DFT results

BaZrN2 (P4/nmm) by PBEsol => V/N 18 Å³/atom
alpha-WCl6, at p = 8 GPa by PET-OMAD-S+D3(BJ) (machine-learned potential) => V/N 19 Å³/atom [experiment: WCl6 (R-3) at ambient pressure: volume = 25.50 Å³/atom (diffraction)]
MgSe (P42/mnm) by r2SCAN => V/N 27 Å³/atom
wurtzite SiC by PBEsol => V/N 10 Å³/atom [experiment: volume = 10.34 Å³/atom (diffraction)]
trirutile-type MgBi2O6, uniaxial strain ∥ [001]: +2% by r2SCAN => V/N 13 Å³/atom
NaCuHgSiS4 (I-4) by r²SCAN+SOC => V/N 21 Å³/atom
HfGaSi (Imma) by r2SCAN => V/N 16 Å³/atom
In6P3AsSb2 (P3m1) by LDA => V/N 28 Å³/atom
BeHgMg2S4 (R3m) by B3LYP => V/N 22 Å³/atom
LaMnSbO6 (P312) by PBEsol => V/N 13 Å³/atom
NbVN2 (P3m1) by HISS+SOC => V/N 11 Å³/atom
CuTa2Sb3 (P-4m2) by PET-OMat-S (machine-learned potential) => V/N 20 Å³/atom